Computed values

1. half-Heusler TiCoSb: AM05 (remark: doubtful) reciprocal of the direction-averaged inverse hole effective mass 0.764 mₑ [experimental value: hole mass = 0.59 m_e (half-Heusler C1b, single crystal, light holes, ARPES)]
2. TiNb₃ (P4/mmm, No. 123): PET-OMAD-S (machine-learned potential) average volume per atom 17.2 A^3/atom
3. K₃AuSe₂ (R3̄c, No. 167): r²SCAN (remark: without LO-TO splitting) top zone-centre optical mode 236 cm-1
4. BeHg₂O₃ (Imm2, No. 44): r²SCAN calculated band gap Eg 0.00 eV
5. Sn₄SSeTe₂ (R3m, No. 160): SOGGA (remark: without LO-TO splitting) top zone-centre optical mode 193 cm-1
6. La₃BiSe₃ (C2/m, No. 12): SevenNet-l3i5+D3(BJ) (machine-learned potential) lowest ω_opt(Γ) (< 0 if imaginary) 21.39 cm-1
7. HfZrBr₅Cl (Cm, No. 8): HSE06+D3(BJ) alloy formation enthalpy from the Amm2 parent compounds Zr₂Br₅Cl and Hf₂Br₅Cl -5.252 meV/atom
8. Mg2Ge2PSb3 (C2): PET-OMAD-S (machine-learned potential) elastic Debye temperature θD 221.7 K
9. ScSb₃STe₅ (Pm, No. 6): rVV10 lowest ω_opt(Γ) (< 0 if imaginary) 34.99 cm-1
10. Ba₂LaTaO₆ (R3̄, No. 148): B3LYP average volume per atom 16.6 A^3/atom
11. Ta4NbW (C2/m): PBEsol+DMFT calculated band gap Eg 0.00 eV
12. Bi₃SbSe₃Te₃ (R3m, No. 160): rVV10 average volume per atom 32.4 A^3/atom
13. BaSrInAsO₆ (F4̄3m, No. 216): PBEsol bulk modulus B 153 GPa
14. Hf₂RhAu₃ (P4mm, No. 99), +1% uniaxial strain along [110], other dimensions held: PBEsol (remark: without LO-TO splitting) top zone-centre optical mode 168 cm-1
15. In₃AlPAs₃ (R3m, No. 160): LDA average volume per atom 25.6 A^3/atom
16. Cu2SnS3 (Imm2): HSE06 (remark: doubtful) calculated band gap Eg 0.60 eV
17. In₅B₂NSb₆ (R3m, No. 160): HSE12+SOC calculated band gap Eg 0.00 eV
18. BaSrZnGe (R3m): PET-OMat-S (machine-learned potential) average volume per atom 35.8 A^3/atom
19. Co₂ZnGe₂ (P3̄m1, No. 164): r²SCAN ρλ along the c-axis 21.55 10⁻¹⁶ Ω m²
20. Hf₂Mn (I4/mmm, No. 139): r²SCAN lowest ω_opt(Γ) (< 0 if imaginary) 91.76 cm-1
21. In₂Ga₅N₄As₃ (Cm, No. 8): HSE06 formation energy -0.13 eV per atom
22. Sn₂Ge₃S₂Te₃ (Cm, No. 8), +1% uniaxial strain along [100], other dimensions held: HSE06 (remark: doubtful: two programs disagree under PBEsol) maximum first-shell bond length around germanium 3.367 Å
23. YC (Cmcm): LDA average volume per atom 15.2 A^3/atom
24. WNbFe (Imma): HSE06 (remark: doubtful; without LO-TO splitting) top zone-centre optical mode 399 cm-1
25. HfRu₂Ga (P4/mmm, No. 123): r²SCAN density ρ 12.39 g cm⁻³, ⟨dNN⟩ 2.697 Å, lattice parameter a 4.342 Å, c lattice constant 3.202 Å, average distance from the Ga site to its 8 nearest neighbors 2.697 Å
26. Zr₃TiO (Pm3̄m, No. 221): HSE06 lowest ω_opt(Γ) (< 0 if imaginary) 158.9 cm-1
27. LiIn4F5 (I4/m): r²SCAN reciprocal of the direction-averaged inverse hole effective mass 1.154 mₑ
28. BaSr2Cd (I4/mmm): HSE06 lowest ω_opt(Γ) (< 0 if imaginary) 40.89 cm-1
29. Y₆P₃TeS₂ (C2/m, No. 12), +1.12% shear strain between [100] and [010]: r²SCAN lowest ω_opt(Γ) (< 0 if imaginary) 98.37 cm-1
30. TiPt₄Al (Cmmm, No. 65), +3% biaxial strain in the (001) plane, other dimensions held: MVS calculated band gap Eg 0.00 eV
31. HgZn₅S₄Se₂ (P3m1, No. 156): PET-OMat-S (machine-learned potential) G_VRH 27.47 GPa, Hill Young's modulus EH 71.53 GPa, elastic modulus C11 96.41 GPa, elastic modulus C12 44.75 GPa, elastic modulus C13 35.61 GPa, elastic modulus C33 116.9 GPa
32. CdMn₂SnO₆ (R3, No. 146), on the lattice of ZnMn2SnO6: HSE06 net magnetic moment μ 0.80 μB/atom